Within r2SCAN meta-GGA, AlIrO3 (space group P21/c) (remark: the magnetic order is undecided) is found to have a magnetic moment of 0.01 μ_B/atom. Within r2SCAN+U, orthorhombic FeCuLa₂O₆ (space group Pmn2₁) is found to have a shear modulus of 80 GPa and a Young's modulus (Y) of 206 GPa. Within r2SCAN+rVV10, trigonal InAuMgSe₂ (space group P3m1) is found to have a magnetic moment of 0.00 μ_B/atom. Within r2SCAN meta-GGA, tetragonal zinc germanium nitride (space group P4̄m2) is found to have a ρ of 6.11 g cm⁻³ and a cohesive energy of 4.02 eV per atom. hexagonal Ti₂N₂Se (space group P6₃/mmc) was studied in r2SCAN meta-GGA, where its shear modulus equals 66 GPa and its Young's modulus (Y) equals 174 GPa. NaLa2Nb6W3Te3O36 (space group P-3m1) was studied in DFT (PBEsol), where its bulk modulus B_0 equals 73 GPa. monoclinic Ta₂AuCuSe₅ (space group P2₁/m) was studied in r2SCAN+rVV10, where its magnetic moment equals 0.00 μ_B/atom. Within r2SCAN meta-GGA, the (001) face of triclinic ReMgO₃ (space group P1̄) is found to have a surface energy per unit area of 1.11 J m⁻². Within r2SCAN+rVV10, orthorhombic InCuAsO₅ (space group Pbam) is found to have a mean atomic volume of 10.8 Å³ per atom. rhombohedral Al₅CaP₃ (space group R3m) was studied in r2SCAN meta-GGA, where its magnetic moment equals 0.00 μ_B/atom. Within r2SCAN meta-GGA, ZrGe2 (space group Cmcm) is found to have a mean atomic volume of 18.2 Å³ per atom. When ZrGe2 (Cmcm) is measured, the volume is 17.78 Å³/atom (diffraction). Within r2SCAN+rVV10, monoclinic Nb₂S₅ (space group P2₁/m) is found to have an E_f of -1.05 eV per atom. Within r2SCAN+rVV10, Ge3Se7 (space group C2221) is found to have a calculated smallest valence-to-conduction band separation at the same k-point of 1.41 eV. Within r2SCAN meta-GGA, tetragonal Mo₃ZrN (space group P4/mmm) is found to have a mean atomic volume of 14.6 Å³ per atom. Within r2SCAN meta-GGA, trigonal Sr₂RbAsI₂ (space group P3) is found to have a mean atomic volume of 42.2 Å³ per atom. triclinic Mn₂Si₃O₈ (space group P1̄) was studied in r2SCAN meta-GGA, where its max. atomic moment equals 4.06 μB, its magnetization equals 0.00 T and its energy change from FM to the most stable non-FM ordering equals -38 meV per magnetic atom.